Simulation summary

| formula | space group | system | measured | functional | remark | result |
|---|---|---|---|---|---|---|
| CaMg6VO8 | P4/mmm | neutral missing Mg atom (site 3 of 3), 32-atom supercell | - | r2SCAN | - | computed widest gap near the Fermi level 0.741 eV; computed gap between filled and empty levels 0.741 eV |
| LiLa2FeO6 | R-3 | neutral interstitial O, 40-atom supercell | - | M08-HX | not the ground state | computed widest gap near the Fermi level 3.716 eV; computed gap between filled and empty levels 3.716 eV; net spin moment of the cell 12 μB; largest spin moment on one atom 3.353 μB |
| MgAl2O4 (magnesium aluminate) | Cmcm | vanadium dopant on a Mg site, on 1 of 10 sublattice sites | - | HSE06 | - | computed widest gap near the Fermi level 3.718 eV; computed gap between filled and empty levels 3.718 eV; net spin moment of the cell 3 μB; largest spin moment on one atom 2.353 μB |
| scheelite-type BaWO4 | I41/a | neutral O interstitial, 24-atom cell | - | HSE06 | - | computed widest gap near the Fermi level 5.656 eV; computed gap between filled and empty levels 5.656 eV |
| Ra2YOsO6 | Fm-3m | Ba dopant on a Ra site, on 1 of 8 sublattice sites | - | HISS | not the ground state | computed widest gap near the Fermi level 2.736 eV; computed gap between filled and empty levels 2.736 eV; net spin moment of the cell 12 μB; largest spin moment on one atom 1.751 μB |
| ordered Ga0.25Al0.75P0.5As0.5 | P-4m2 | - | - | r2SCAN | - | computed widest gap near the Fermi level 1.843 eV; computed gap between filled and empty levels 1.843 eV |
| As2Se3 (arsenic selenide) | C2/m | Cu dopant on an As site (6-fold site), on 1 of 12 sublattice sites | undoped As2Se3 (amorphous): optical gap = 1.8 eV (approximate) | rVV10 | - | computed widest gap near the Fermi level 0.403 eV; computed gap between filled and empty levels 0.000 eV |
| MgCd6ZnSe8 | P-42m | - | - | r2SCAN | - | computed widest gap near the Fermi level 1.375 eV; computed gap between filled and empty levels 1.375 eV |
| orthorhombic cadmium diphosphide | - | - | CdP2 (P43212): band gap = 2.06 eV (single crystal, 300 K) | PBEsol+U | - | computed widest gap near the Fermi level 1.452 eV; computed gap between filled and empty levels 1.452 eV |
| GdCuOSe | P4/nmm | - | - | r2SCAN+SOC | - | computed widest gap near the Fermi level 1.758 eV; computed gap between filled and empty levels 1.758 eV |
| In2Al3PAs4 | I-4m2 | - | - | RS-DDH+SOC | - | computed widest gap near the Fermi level 1.535 eV; computed gap between filled and empty levels 1.535 eV |
| In2Ge2O7 | Fd-3m | As substituting for O (4-fold site), 1 in 28 | undoped In2Ge2O7 (C2/m): band gap = 4.43 eV | HISS | doubtful | computed widest gap near the Fermi level 1.830 eV |
| ordered ZnSe0.75Te0.25 | Amm2 | neutral Zn on the Te site, 32-atom supercell | - | MS-B86bl | doubtful: the moment doesn't fit the electron count, so bands are partly filled on this k-mesh | computed widest gap near the Fermi level 0.638 eV; computed gap between filled and empty levels 0.000 eV |
| FrMnBr3 | P63/mmc | neutral Mn interstitial, 30-atom cell | - | HSE06 | not the ground state | computed widest gap near the Fermi level 2.191 eV; computed gap between filled and empty levels 0.472 eV; net spin moment of the cell 33 μB; largest spin moment on one atom 4.653 μB |
| Sr2SnS3Se | Ama2 | neutral missing S atom (3-fold site), 28-atom supercell | - | PBEsol | - | computed widest gap near the Fermi level 1.810 eV; computed gap between filled and empty levels 1.810 eV |
| SnGe2Si4 | C2 | - | - | HSE06 | - | computed widest gap near the Fermi level 0.592 eV; computed gap between filled and empty levels 0.592 eV |
| ordered In0.25Ga0.25Al0.5P | I-42m | - | - | r2SCAN | - | computed widest gap near the Fermi level 1.946 eV; computed gap between filled and empty levels 1.946 eV |
| ordered In0.75Al0.25Sb | P3m1 | neutral In on the Al site, 32-atom supercell | - | r2SCAN | - | computed widest gap near the Fermi level 0.403 eV; computed gap between filled and empty levels 0.403 eV |
| Ba2Zn2PAsO | Cm | - | - | PBEsol | - | computed widest gap near the Fermi level 0.775 eV; computed gap between filled and empty levels 0.775 eV |
| SnH2F2 | P21 | - | - | GW (G₀W₀@r2SCAN) | - | computed widest gap near the Fermi level 5.919 eV; computed gap between filled and empty levels 5.919 eV |
| ZnPS3 | - | 2D sheet | - | HSE06 | - | computed widest gap near the Fermi level 4.079 eV; computed gap between filled and empty levels 4.079 eV |
| ordered CdSe0.5Te0.5 | Cm | - | - | LDA | - | computed widest gap near the Fermi level 0.230 eV; computed gap between filled and empty levels 0.230 eV |
| AgAl3As2Se2 | P-4m2 | I substituting for Se, 1 in 8 | - | PBEsol | - | computed widest gap near the Fermi level 0.990 eV; computed gap between filled and empty levels 0.000 eV |
| CaCu2O4 | I41/a | Lu dopant on a Ca site, on 1 of 4 sublattice sites | - | rSCAN | - | computed widest gap near the Fermi level 0.808 eV; computed gap between filled and empty levels 0.000 eV |
| Ga7AlSe5S3 | P3m1 | neutral S-on-Se antisite (site 5 of 5), 48-atom cell | - | r2SCAN+rVV10 | - | computed widest gap near the Fermi level 1.528 eV; computed gap between filled and empty levels 1.528 eV |
| ordered Ga0.8Al0.2P0.6As0.4 | Cm | neutral Al on the As site (next to 2 Al and 2 Ga), 30-atom supercell | - | PBEsol | doubtful | computed widest gap near the Fermi level 0.464 eV |
| Sr2CaP2O8 | R-3m | As dopant on a P site, on 1 of 8 sublattice sites | - | HSE06 | - | computed widest gap near the Fermi level 7.160 eV; computed gap between filled and empty levels 7.160 eV |
| ordered W0.25Mo0.75S1.5Se0.5 | Imm2 | - | - | GAM | - | computed widest gap near the Fermi level 0.699 eV; computed gap between filled and empty levels 0.699 eV |
| ZrS2I2 | - | Se dopant on an I site in a sheet, on 1 of 12 sublattice sites | - | PBEsol | doubtful | computed widest gap near the Fermi level 0.839 eV |
| enargite Cu3AsS4 | - | Br dopant on a S site (site 2 of 3), on 1 of 16 sublattice sites | undoped Cu3AsS4 (enargite, Pmn21): band gap = 1.28 eV | HSE06 | - | computed widest gap near the Fermi level 1.220 eV; computed gap between filled and empty levels 0.000 eV |
| HfTaS2Se2 | - | Ti substituting for Hf in a sheet, 1 in 6 | - | HSE06 | - | computed widest gap near the Fermi level 0.223 eV; computed gap between filled and empty levels 0.223 eV |
| Ge5Si | P21 | In dopant on a Si site, on 1 of 4 sublattice sites | - | r2SCAN+rVV10 | - | computed widest gap near the Fermi level 0.517 eV; computed gap between filled and empty levels 0.000 eV |